Within PBEsol, Ti6Na2O13 (C2/m) is found to have a formation energy from the elements of -2.98 eV atom⁻¹. Experiment gives it a formation enthalpy of -6320 kJ/mol (powder, 298.15 K, hydrofluoric acid solution calorimetry).
ilmenite-type BiNaO3 was studied in optB86b-vdW, where its formation energy from the elements equals -1.28 eV atom⁻¹.
CsCl-type CdTm (Pm-3m) was studied in OFR2, where its compression modulus equals 69 GPa.
pyrite-type NiS2 (using the r²SCAN-relaxed structure) was studied in HSE06, where its calculated minimum direct energy gap equals 2.49 eV.
monticellite (MgCaSiO4) (Pnma) was studied in vdW-DF-cx, where its stiffness matrix element C33 equals 220 GPa, its stiffness matrix element C44 equals 60.9 GPa and its stiffness matrix element C66 equals 48.8 GPa.
Within mTASK, chalcopyrite CdGeAs2 (I-42d) (structure relaxed with r2SCAN+rVV10) is found to have a calculated E_gap of 0.68 eV. Measurements on it find a band gap of 0.53 eV (0 K).
Within r2SCAN, tetragonal AuCsI3 perovskite (I4/mmm) is found to have a volume per atom of 42.8 Å³/atom. When AuCsI3 (I4/mmm) is measured, the volume is 41.49 Å³/atom (297 K, diffraction).
Within HSE06, spinel Cr2CdSe4 (using the r²SCAN-relaxed structure) (remark: on the structure from r²SCAN) is found to have a high-frequency relative permittivity of 8.77. Experimentally, it has an electronic permittivity of 9 (spinel, 79 K).
Within vdW-DF2, hexagonal Mn5Si3 is found to have a volume per atom of 13.0 Å³/atom. When it is measured, the volume is 12.44 Å³/atom (diffraction).
Within PBE0, distorted-rutile NbO2 (I4_1/a) is found to have an orientation-averaged shear modulus G of 101 GPa, an isotropic modulus of elasticity E of 265 GPa, an isotropic transverse contraction ratio of 0.318, a stiffness matrix element C11 of 435 GPa, a stiffness matrix element C12 of 104 GPa and a stiffness matrix element C13 of 176 GPa. Measurements on NbO2 (I41/a) find a shear modulus of 97.7 GPa (tetragonal, 298 K, Hill average from single-crystal constants, ultrasonic pulse), a Poisson's ratio of 0.318 (tetragonal, 298 K, Hill average from single-crystal constants, ultrasonic pulse), a C11 of 433 GPa (295 K, ultrasonic velocities), a C12 of 93 GPa (low-temperature phase (distorted rutile), at low temperature) and a C13 of 171 GPa (single crystal, 293 K).
C54-TiSi2 was studied in MS2, where its orientation-averaged shear modulus G equals 120 GPa, its isotropic modulus of elasticity E equals 285 GPa, its isotropic transverse contraction ratio equals 0.185, its stiffness matrix element C11 equals 330 GPa, its stiffness matrix element C12 equals 26.8 GPa and its stiffness matrix element C13 equals 86.6 GPa. When it is measured, the shear modulus is 115 GPa, the Young's modulus is 264 GPa (293 K) and the Poisson's ratio is 0.24.
CdSiO3 (P21/c) was studied in PET-MAD (a learned potential that was trained on r²SCAN), at its own relaxed structure and not DFT's, where its volume per atom equals 12.7 Å³/atom. When it is measured, the volume is 12.62 Å³/atom (293 K, diffraction).
SiB6 (Pm-3m) was studied in rVV10 (remark: from a calculation that gave no moduli), where its stiffness matrix element C11 equals 399 GPa, its stiffness matrix element C12 equals 22.1 GPa, its stiffness matrix element C13 equals 22.1 GPa, its stiffness matrix element C33 equals 399 GPa, its stiffness matrix element C44 equals -5.7 GPa and its stiffness matrix element C66 equals -5.7 GPa.
Within vdW-DF-cx, hcp Hf (P63/mmc) is found to have an orientation-averaged shear modulus G of 56.6 GPa, an isotropic modulus of elasticity E of 146 GPa, an isotropic transverse contraction ratio of 0.289, a stiffness matrix element C11 of 191 GPa, a stiffness matrix element C12 of 75.3 GPa and a stiffness matrix element C13 of 74.8 GPa. When it is measured, the shear modulus is 54.7 GPa (298 K, ultrasonic interferometry), the Young's modulus is 138 GPa (hcp), the Poisson's ratio is 0.29 (298 K), the C11 is 185.9 GPa (hcp, single crystal, 173 K, contains 4.1 mass% Zr), the C12 is 77.2 GPa (hcp, single crystal, 298 K, contains 4.1 mass% Zr) and the C13 is 66 GPa.
Within HSE06, Al3Na5F14 (P4/mnc) is found to have a volume per atom of 11.8 Å³/atom. Measurements on Al3Na5F14 (P4/mnc) find a volume of 11.63 Å³/atom (diffraction).
UB4 (P4/mbm) was studied in AM05, where its volume per atom equals 9.5 Å³/atom. In experiments on it, the volume is 9.96 Å³/atom (diffraction).
Th2Cu3K3S7 (Cmcm) was studied in HSE06+D3, where its a-axis length equals 4.003 angstrom, its lattice parameter b equals 13.636 angstrom and its lattice constant c equals 24.354 angstrom.
Within r2SCAN, TlCuSe2 (I-42d) is found to have a volume per atom of 25.7 Å³/atom. When it is measured, the volume is 24.81 Å³/atom (diffraction).
Within B3LYP, neodymium orthoferrite (FeNdO3) is found to have an a-axis length of 5.688 angstrom, a lattice parameter b of 7.830 angstrom and a lattice constant c of 5.487 angstrom. In experiments on it, a = 5.584, b = 7.764, c = 5.453 Å (powder XRD, on the paper's own axes).
Within HSE06, cubic V4GaSe8 is found to have a μ_spin(V) of 1.78 μB.
half-Heusler SnPtMn (F-43m) was studied in revPBE, where its formation energy from the elements equals -0.35 eV atom⁻¹.
Within revTPSS, RhTi (P4/mmm) is found to have a formation energy from the elements of -0.73 eV atom⁻¹. In the lab, RhTi (phase not stated) shows a formation enthalpy of -143 kJ/mol, or -0.741 eV/atom (calorimetry at 1400 K, high-temperature mixing calorimetry).
zircon-type LuPO4 (I41/amd) was studied in BLYP, where its formation energy from the elements equals -3.01 eV atom⁻¹. Experiment gives it a formation enthalpy of -1956 kJ/mol (powder, 298.15 K, oxide-melt solution calorimetry).
LiZnP (F-43m) (on the r2SCAN structure) was studied in HISS, where its calculated minimum direct energy gap equals 3.04 eV.